First-principles data

r²SCAN+rVV10 gives As2S9 (R32, No. 155) a mean atomic volume of 38.3 Å³ per atom.

r²SCAN+rVV10 gives Ga16TeO24F6 (P-3, No. 147) a mean atomic volume of 10.1 Å³ per atom.

HSE gives La2MgO4 (Pbam) a mean atomic volume of 14.5 Å³ per atom.

Measurements on AgInS2 (I-42d) find a volume of 24.16 Å³/atom (diffraction). r²SCAN+rVV10 gives tetragonal silver indium sulfide a mean atomic volume of 24.2 Å³ per atom.

r²SCAN predicts that VW4C5 (P63/mmc, No. 194) has a mean atomic volume of 10.1 Å³ per atom.

r²SCAN gives RbMn7Ge2 (Cmcm) a mean atomic volume of 20.6 Å³ per atom.

r²SCAN gives Mg5Pd6Bi (P4/mmm, No. 123) a mean atomic volume of 16.6 Å³ per atom.

HSEsol predicts that Mg27Cd8SnTe36 (P-4m2) has a mean atomic volume of 33.5 Å³ per atom.

r²SCAN gives Y14Ag2IrO14I19 (P-1, No. 2) a mean atomic volume of 26.7 Å³ per atom.

LDA gives Mg3Ag5 (P-4m2, No. 115) a mean atomic volume of 16.6 Å³ per atom.

r²SCAN+rVV10 predicts that Cs3Ag2H4Br4F5 (P-42m, No. 111) has a mean atomic volume of 22.7 Å³ per atom.

Experiment gives Al2Se3 (Cc) a volume of 24.63 Å³/atom (diffraction). r²SCAN predicts that Al2Se3 (aluminum selenide) (Imm2, No. 44) has a mean atomic volume of 25.4 Å³ per atom.

r²SCAN predicts that Pr2Y3Pt3 (P-421c, No. 114) has a mean atomic volume of 25.7 Å³ per atom.

r²SCAN+rVV10 gives Bi2PtO4 (P4/ncc, No. 130) a mean atomic volume of 15.7 Å³ per atom.

r²SCAN predicts that LaRuIrSi2 (P4/nmm, No. 129) has a mean atomic volume of 17.6 Å³ per atom.

r²SCAN+rVV10 predicts that ordered PdTe1.5S0.5 (P63/mmc, No. 194) (spin-restricted) has a mean atomic volume of 22.8 Å³ per atom.